* Al3PAs2 in Imm2: GGA-PBEsol V/N 22.0 Å³ per atom
* HfMg2GeO6 in R3: GGA-PBE V/N 10.9 Å³ per atom
* AlBNAs in P-6m2, +2% uniaxial strain along [11-20]: PBE+D3(BJ) V/N 15.1 Å³ per atom
* PbSb2O6-type strontium metaantimonate: PET-OMAD-S (machine-learned potential) V/N 14.6 Å³ per atom [experiment: volume 14.35 Å³/atom (294 K, diffraction)]
* Ga2IrLi in Fm-3m, +1.5% equibiaxial strain in (001): SevenNet-0 (machine-learned potential) V/N 14.2 Å³ per atom [experiment: unstrained Ga2IrLi (Fm-3m): volume 13.53 Å³/atom (diffraction)]
* BN in Fm-3m: GFN1-xTB (tight binding) V/N 5.5 Å³ per atom [experiment: BN (F-43m): volume 5.91 Å³/atom (diffraction)]
* wurtzite cadmium selenide: MACE-MPA-0 (machine-learned potential) V/N 30.3 Å³ per atom [experiment: volume 28.05 Å³/atom (diffraction)]
* VZrF6 in Fm-3m: r²SCAN V/N 16.9 Å³ per atom [experiment: volume 16.74 Å³/atom (diffraction)]